## AlAsGa5P5 (space group P1)
MS2 results
theoretical widest gap near the Fermi level: 0.959 eV
theoretical gap between filled and empty levels: 0.959 eV

## Zr2Se3Te, neutral Se-on-Te antisite in a sheet, 36-atom cell
r2SCAN meta-GGA results
theoretical widest gap near the Fermi level: 0.458 eV
theoretical gap between filled and empty levels: 0.458 eV

## delafossite silver aluminate (space group R-3m), H_O, substitution level 1/14
r2SCAN+rVV10 results
theoretical widest gap near the Fermi level: 2.034 eV
theoretical gap between filled and empty levels: 0.000 eV
observed: undoped AgAlO2 (3-layer polytype, R-3m): band gap = 3.2 eV (powder, diffuse reflectance)

## β-As2Te3 (space group R-3m), Na substituting for As, 1 in 14
r2SCAN+D3(BJ)-ATM results
theoretical widest gap near the Fermi level: 0.686 eV
theoretical gap between filled and empty levels: 0.030 eV
observed: undoped As2Te3 (C2/m): band gap = 0.43 eV

## 2H-molybdenum diselenide, vanadium at the Mo position, with 12.5% vanadium
DFT-LDA results
remark: doubtful
theoretical widest gap near the Fermi level: 0.678 eV
observed: undoped MoSe2 (P63/mmc): band gap = 1.2 eV (single crystal, optical absorption)

## mercuric oxide (HgO) (space group P3221)
HSE06+D3(BJ) results
theoretical widest gap near the Fermi level: 2.687 eV
theoretical gap between filled and empty levels: 2.687 eV
observed: HgO (Pnma): band gap = 2.15 eV (300 K)

## Ba3Fe2O5Br2 (space group I213)
PBE0 results
remark: not the ground state
theoretical widest gap near the Fermi level: 4.110 eV
theoretical gap between filled and empty levels: 4.110 eV
largest spin moment on one atom: 4.119 μB

## barium phosphide BaP10 (space group Cmc21), Sb_P (site 6 of 8), substitution level 1/60
HSE06 hybrid DFT results
theoretical widest gap near the Fermi level: 1.787 eV
theoretical gap between filled and empty levels: 1.787 eV

## wolframite indium tantalate (space group P2/c), Pt_In, with 12.5% platinum
HSE06 hybrid DFT results
theoretical widest gap near the Fermi level: 2.092 eV
theoretical gap between filled and empty levels: 2.092 eV
net spin moment of the cell: 1 μB
largest spin moment on one atom: 0.596 μB

## 4H-tin disulfide
DD-PBE0 results
theoretical widest gap near the Fermi level: 2.202 eV
theoretical gap between filled and empty levels: 2.202 eV
observed: band gap = 2.22 eV (4-layer polytype, optical absorption)

## magnesium cadmium telluride MgCd3Te4 (space group Amm2)
HSE06 hybrid DFT results
theoretical widest gap near the Fermi level: 1.875 eV
theoretical gap between filled and empty levels: 1.875 eV

## stannite CZTS, Ta_Sn, substitution level 1/4
B3LYP results
theoretical widest gap near the Fermi level: 1.121 eV
theoretical gap between filled and empty levels: 0.000 eV

## As3In8P5 (space group P3m1), S_P (site 5 of 5), substitution level 1/15
HSE06 hybrid DFT results
theoretical widest gap near the Fermi level: 0.594 eV
theoretical gap between filled and empty levels: 0.000 eV

## wurtzite indium nitride, Hf_In, substitution level 1/18
r2SCAN+SOC results
theoretical widest gap near the Fermi level: 0.287 eV
theoretical gap between filled and empty levels: 0.000 eV
observed: undoped InN (wurtzite, P63mc): band gap = 0.7 eV (298 K, approximate)

## magnesium mercury zinc sulfide MgHg2Zn5S8 (space group P3m1), neutral V_Hg (site 1 of 2), 48-site supercell
DFT-LDA results
theoretical widest gap near the Fermi level: 0.596 eV
theoretical gap between filled and empty levels: 0.000 eV

## InGa7P2As6 (space group Cmm2)
HSE06 hybrid DFT results
theoretical widest gap near the Fermi level: 1.437 eV
theoretical gap between filled and empty levels: 1.437 eV

## thorium(IV) nitride (Th3N4) (space group R-3m)
DD-PBE0 results
theoretical widest gap near the Fermi level: 2.274 eV
theoretical gap between filled and empty levels: 2.274 eV
observed: band gap = 1.7 eV

## Ge2SSe (space group Cm), neutral S_Se (site 2 of 4), 48-site supercell
GGA-PBEsol results
theoretical widest gap near the Fermi level: 0.263 eV
theoretical gap between filled and empty levels: 0.263 eV
observed: undoped Ge2SSe (alloy, Pnma): band gap = 1.38 eV (polarised absorption and photoreflectance)

## Li2TlBiCl6 (space group R-3), Zn substituting for Li, 1 in 6
HSE06 hybrid DFT results
theoretical widest gap near the Fermi level: 2.144 eV
theoretical gap between filled and empty levels: 1.755 eV
net spin moment of the cell: 1 μB
largest spin moment on one atom: 0.468 μB

## sodium lithium telluride NaLiTe (space group P-62m), I_Te (next to 6 Li and 3 Na), substitution level 1/9
DD-RSH-CAM results
theoretical widest gap near the Fermi level: 2.302 eV
largest spin moment on one atom: 0.030 μB

## palladium platinum sulfide PdPt3S4 (space group P42/m), neutral Pd_S, 32-site supercell
r2SCAN+SOC results
theoretical widest gap near the Fermi level: 0.382 eV
theoretical gap between filled and empty levels: 0.382 eV

## yttrium copper lead sulfide YCuPbS3 (space group Pnma), Sb_Pb, substitution level 1/8
r2SCAN meta-GGA results
remark: doubtful: the cells may differ in a second way, such as a distortion that only some of them made, so their differences needn't come from the stated change
theoretical widest gap near the Fermi level: 0.788 eV
theoretical gap between filled and empty levels: 0.788 eV

## cesium copper oxide CsCu3O2 (space group P-3m1), Pt_Cu, with 5.56% platinum
r2SCAN meta-GGA results
remark: doubtful: the moment doesn't fit the electron count, so bands are partly filled on this k-mesh
theoretical widest gap near the Fermi level: 1.466 eV
theoretical gap between filled and empty levels: 0.000 eV

## potassium gold copper arsenide K4AuCuAs2 (space group C2/m)
GGA-PBEsol results
theoretical widest gap near the Fermi level: 0.999 eV
theoretical gap between filled and empty levels: 0.999 eV

## cesium scandium copper telluride CsSc3Cu2Te6 (space group C2/m)
HSE12s results
theoretical widest gap near the Fermi level: 0.954 eV
theoretical gap between filled and empty levels: 0.954 eV

## francium lead fluoride FrPbF3 (space group R3c), Bi_Pb, substitution level 1/6
r2SCAN+rVV10 results
theoretical widest gap near the Fermi level: 1.907 eV
theoretical gap between filled and empty levels: 0.955 eV

## NbVO5 (space group Pnma), Mn substituting for Nb, 1 in 4
HSE06 hybrid DFT results
theoretical widest gap near the Fermi level: 1.387 eV
theoretical gap between filled and empty levels: 1.097 eV
net spin moment of the cell: 2 μB
largest spin moment on one atom: 2.620 μB

## C5GeSi6 (space group C222), neutral C_i, 72-site supercell
B3LYP results
theoretical widest gap near the Fermi level: 0.989 eV
theoretical gap between filled and empty levels: 0.989 eV

## UOF4 (space group R3m), Cl substituting for F (site 3 of 3), 1 in 24
HSEsol results
theoretical widest gap near the Fermi level: 3.846 eV
theoretical gap between filled and empty levels: 3.846 eV

## barium magnesium fluoride Ba2MgF6 (space group P-3m1), neutral O_i, 27-site supercell
vdW-DF3-opt2 results
theoretical widest gap near the Fermi level: 3.784 eV
theoretical gap between filled and empty levels: 3.784 eV

## potassium lithium magnesium oxide KLiMgO2 (space group C2/m), neutral V_Mg, 30-site supercell
SCAN results
theoretical widest gap near the Fermi level: 3.546 eV
theoretical gap between filled and empty levels: 0.065 eV

## cesium telluride CsTe (space group Pbam), P_Te, substitution level 1/16
revPBE0 results
theoretical widest gap near the Fermi level: 1.871 eV
theoretical gap between filled and empty levels: 1.871 eV
net spin moment of the cell: 1 μB
largest spin moment on one atom: 0.299 μB